compound	space group	system	functional	calculated band gap E_g [eV]	lab value
BaBi₂O₆	P-31m	-	HSE	2.91	optical gap 2.6 eV (diffuse reflectance)
Zr3S5Te	P3m1	-1.5% uniaxial strain along [11-20]	MN12-SX	0.00	-
Fe2IrZn	P4/mmm	-	WC	0.00	-
Ba₂O₅RbTa	Immm	-	r2SCANh	4.55	-
InMnGaF6	P312	-	AM05	2.25	-
O₆SnV₂	C2/c	lattice parameters set to SnNb₂O₆ values	optB88-vdW	0.99	-
Y6Cu2AlIn3	I4mm	-	r2SCAN-L	0.00	-
CdPbF6	R-3	on the lattice of CdRhF6	r²SCAN	3.12	-
ordered Mg₀.₅Hg₀.₅SnAs₁.₅P₀.₅	P1	-	HSE	0.65	-
H₅InRb₂	I4mm	-	WC	1.59	-
C₅Mo₂Si₂Ti	R3m	-	HSE	0.00	-
Al₄BN₅	R3m	-	HSE	4.18	-
MgZnO2	Cmmm	at 4.5 GPa	HSE	3.85	Mg0.5Zn0.5O (alloy): band gap 4.5 eV (film, metastable solid solution)
1T-hafnium diselenide	P-3m1	external pressure of 1 GPa	r2SCAN+D3(BJ)	0.66	HfSe2 (P-3m1) at ambient pressure: band gap 1.1 eV
Hf₃PtS₃Se₅	P3m1	-2% equibiaxial strain in (0001)	HSE	0.41	-
ordered Cd₀.₂₅Zn₀.₇₅O	P-4m2	-0.5% uniaxial deformation along [001]	GGA-PBEsol	0.19	Cd0.25Zn0.75O (alloy, P63mc): band gap 2.46 eV (film, near-band-edge luminescence)
rocksalt cadmium sulphide	-	-0.5% equibiaxial strain in (110)	v2-sregTM	0.66	unstrained CdS (hexagonal (greenockite)): band gap 2.42 eV (direct)
C₆NbTi₅	P-3m1	+1.5% uniaxial deformation along [0001]	HISS	0.00	-
Sr2NH	R3m	on the lattice of Ba2NH	HSE	2.58	-
Ag₂Al₃Ba	P6/mmm	-	optB88-vdW	0.00	-
Zn2OSe	I-42d	-	TPSSh	1.39	-
In₂N₇Sc₂Y₃	I4/mmm	-	HSE12s	1.45	-
MgZr4Cu	P4/mmm	-	HISS	0.00	-
AlB₂Hf₄Te	P-6m2	lattice parameters set to Hf₄AlC₂Te values	HSE	0.00	-
potassium tetrachloroplatinate(II) (K₂PtCl₄)	P4/mmm	-	HSE	3.30	-
AgCd	P4/nmm	-	vdW-DF3-opt1	0.00	AgCd (Pm-3m): band gap 0 eV (metallic, no gap)
ordered Na₀.₄K₀.₆Br	C2/m	-	HSE12s	5.49	-
GaMnO₈P₂	C2	-	r²SCAN	1.88	-
ordered Mg₂Si₀.₅Ge₀.₅O₄	P3m1	-	DFT-LDA	3.96	-
AcAs₄K₂LaLi₄	C2/m	biaxially strained by +1% in the (001) plane, cell otherwise fixed	HISS+SOC	1.61	-
AlB2-type CrB2	P6/mmm	-	TM	0.00	band gap 0 eV (a metal, no gap)
CoNiPt₂	C2/m	-	LDA+SOC	0.00	-